vdW-DF3-opt2 run on trigonal BeO8Re2 (P-3m1) finished: volume = 13.9 Å³ per atom
r2SCAN+D4 run on orthorhombic HgSe (Cmcm) finished: crystal density = 7.82 g/cm³; vs observed: HgSe (zincblende, F-43m): density 8.24 g/cm³ (calculated from unit cell)
r2SCAN run on monoclinic AlCaLiMgS4 (Pc) (remark: without LO-TO splitting) finished: highest optical phonon frequency at Γ = 461 cm-1
r2SCAN run on orthorhombic BiRbSn (Pnma), (001) facet finished: E_vac − E_VBM = 3.65 eV
HSE06 run on tetragonal AlReSi (I4mm) finished: calculated direct band gap = 1.44 eV, crystal density = 9.97 g/cm³, energy relative to competing phases = 16 meV atom⁻¹
r2SCAN run on monoclinic InNb6S24Ta2 (C2/m) finished: ratio of the two largest principal plasma energies (smaller/larger) = 0.49, solar absorptivity of a planar surface = 55 %, light transmittance τ_v of a layer of thickness 10 nm under daylight illumination = 61 %, plasmonic quality factor −ε_1/ε_2 at 633 nm = 0.00, reflectance at 633 nm = 42 %, reflectance difference between polarizations at 633 nm = 45 points
HSE06 run on orthorhombic B14Ir2W5 (Cmcm) finished: calculated E_gap = 0.00 eV
r2SCAN+rVV10 run on AlNdO3 perovskite (R-3c) finished: volume = 10.5 Å³ per atom; vs observed: volume 10.69 Å³/atom (diffraction)
r2SCAN+rVV10 run on AgCuHgZnI6 (C2) finished: pressure coefficient of the mean refractive index = 52.79 10⁻³ per GPa, maximum stress-optic constant C = 91.6 per TPa, highest AO figure of merit for longitudinal acoustic waves = 156.70 10⁻¹⁵ s³/kg, highest value of the Brillouin figure n⁷p²/(ρv) = 1608 10⁻⁹ m² s/kg
HSE06 run on Zn3Si2O7 (C2221), temperature: 300 finished: κ_L,c (300 K, BTE, HSE06) = 13.44 W/(m K)
r2SCAN run on YRuSi3 (I4mm) finished: E_form = -0.69 eV atom⁻¹
PBEsol run on tetragonal Ag2CaLaO4 (P4/mmm), wavelength: 633, thickness: 10 finished: minimum principal-axis plasma energy ħω_p,min = 0.89 eV, ratio of the two largest principal plasma energies (smaller/larger) = 1, photon-energy span of the optically clear window above the lowest-lying plasmon mode = 0.48 eV, reflectance at 633 nm = 10 %, plasmonic quality factor −ε_1/ε_2 at 633 nm = 0.00, L* = 44
r2SCAN+rVV10 run on Cs3InSb2 (Ibam) finished: volume = 46.1 Å³ per atom
Boltzmann equation in r2SCAN run on CdZnSb2 (Pca21), temperature: 300 finished: lattice thermal conductivity (κ_xx + κ_yy + κ_zz)/3 at room temperature (r2SCAN, BTE) = 0.51 W/(m K), minimum over directions of the lattice thermal conductivity κ_l at room temperature from r2SCAN Boltzmann transport = 0.40 W/(m K), highest-to-lowest directional ratio of lattice thermal conductivity κ_l at room temperature obtained by solving the BTE with r2SCAN force constants = 1.45, r2SCAN BTE mode-averaged phonon linewidth normalized by frequency at room temperature = 7.88 %, coherence fraction κ_C/(κ_P + κ_C) at room temperature from r2SCAN BTE calculations = 31.30 %
HSE06 run on Al2TiO5 (C2/c) finished: calculated E_gap = 4.15 eV
r2SCAN+U run on orthorhombic Cs2NiO3 (Cmcm) finished: modulus of rigidity = 13 GPa, E-modulus = 34 GPa